Computed values

According to r2SCAN+D3(BJ), Al2SnI2Br4 (P1) has a volume per atom of 35.7 Å³ per atom.

According to PET-OMAD-S (machine-learned potential), tetragonal Zn$_{4}$AgBa$_{5}$ (#123) has a volume per atom of 32.0 Å³ per atom.

At the r2SCAN meta-GGA level, rhombohedral InYSe$_{2}$ (#160) shows a volume per atom of 28.8 Å³ per atom.

In experiments on InAgSe2 (I-42d), the volume is 27.00 Å³/atom (diffraction). At the DFT (PBEsol) level, tetragonal InAgSe$_{2}$ shows a volume per atom of 27.3 Å³ per atom.

In the lab, CrB (Cmcm) shows a volume of 8.55 Å³/atom (diffraction). At the r2SCAN meta-GGA level, tetragonal CrB (#141) shows a volume per atom of 8.2 Å³ per atom.

According to DFT-LDA, rhombohedral ordered Cd$_{0.5}$Hg$_{0.5}$S (#160) has a volume per atom of 24.5 Å³ per atom.

When Au3Cu (Pm-3m) is measured, the volume is 15.58 Å³/atom (diffraction). At the SevenNet-0 (machine-learned potential) level, Au3Cu (R-3m) shows a volume per atom of 16.8 Å³ per atom.

According to r2SCAN meta-GGA, cubic SnHgCa$_{2}$ (#225) has a volume per atom of 27.9 Å³ per atom.

In experiments on LiI (Fm-3m), the volume is 27.00 Å³/atom (diffraction). At the HSE06 hybrid DFT level, LiI (Fm-3m) shows a volume per atom of 26.8 Å³ per atom.

According to PBEsol+U, LaRh2Si2 (Fmmm) has a volume per atom of 17.1 Å³ per atom.

According to DFT (PBEsol), orthorhombic Sc$_{5}$PBi$_{4}$ (#71) has a volume per atom of 24.5 Å³ per atom.

At the DFT (PBEsol) level, triclinic Pb$_{2}$AuAgNa$_{2}$Se$_{4}$ (#2) shows a volume per atom of 26.6 Å³ per atom.

At the DFT (PBEsol) level, orthorhombic Al$_{6}$CoRh$_{2}$Ru$_{3}$ (#71) shows a volume per atom of 12.8 Å³ per atom.

At the SevenNet-l3i5 (machine-learned potential) level, monoclinic AuPtCa$_{2}$ (#11) shows a volume per atom of 24.4 Å³ per atom.

According to DFT (PBEsol), monoclinic Ga$_{2}$In$_{4}$Sb$_{5}$P (#5) has a volume per atom of 24.8 Å³ per atom.

At the HSE06 hybrid DFT level, orthorhombic Zr$_{3}$CN (#44) shows a volume per atom of 15.0 Å³ per atom.

According to r2SCAN meta-GGA, hexagonal GaPt$_{2}$La (#194) has a volume per atom of 20.8 Å³ per atom.

According to r2SCAN+SOC, monoclinic BiYLa$_{2}$Te$_{2}$ (#5) has a volume per atom of 33.4 Å³ per atom.

At the DFT (PBEsol) level, tetragonal Zn$_{2}$PCl (#122) shows a volume per atom of 21.3 Å³ per atom.

According to SevenNet-0+D3(BJ) (machine-learned potential), orthorhombic MgBa$_{3}$Ge$_{2}$ (#72) has a volume per atom of 34.4 Å³ per atom.

At the DFT (PBEsol) level, monoclinic Sn$_{2}$Tl$_{4}$La$_{3}$ (#12) shows a volume per atom of 29.4 Å³ per atom.

According to DFT (PBEsol), BiSbV2O8 (Pnc2) has a volume per atom of 13.1 Å³ per atom.

At the r2SCAN meta-GGA level, monoclinic Mo$_{8}$Ta$_{3}$ (#12) shows a volume per atom of 16.2 Å³ per atom.

According to MACE-MPA-0 (machine-learned potential), orthorhombic ordered Ta$_{0.25}$Nb$_{0.75}$O$_{2}$ (#71) has a volume per atom of 12.2 Å³ per atom.

According to DFT (PBEsol), orthorhombic CdCuCsSe$_{2}$ (#67) has a volume per atom of 28.5 Å³ per atom.

According to rigid-ion Morse (force field), cubic TiZrBa$_{2}$O$_{6}$ (#225) has a volume per atom of 13.7 Å³ per atom.

At the r2SCAN+D3(BJ)-ATM level, rhombohedral Ca$_{4}$S$_{3}$ (#166) shows a volume per atom of 25.6 Å³ per atom.

According to r2SCAN meta-GGA, KMgCuSe2 (P2/c) has a volume per atom of 26.3 Å³ per atom.

At the r2SCAN meta-GGA level, Zr2PtGa2 (P4/mbm) shows a volume per atom of 17.8 Å³ per atom.

According to PET-OMat-S (machine-learned potential), Pb1 S1 Se1 Sn3 Te2 (I4mm, No. 107) has a volume per atom of 30.6 Å³ per atom.

According to r2SCAN meta-GGA, orthorhombic Pd$_{3}$V$_{2}$ (#63) has a volume per atom of 14.1 Å³ per atom.

At the DFT (PBEsol) level, Cd4ZnHgSe5Te (Cm) shows a volume per atom of 28.3 Å³ per atom.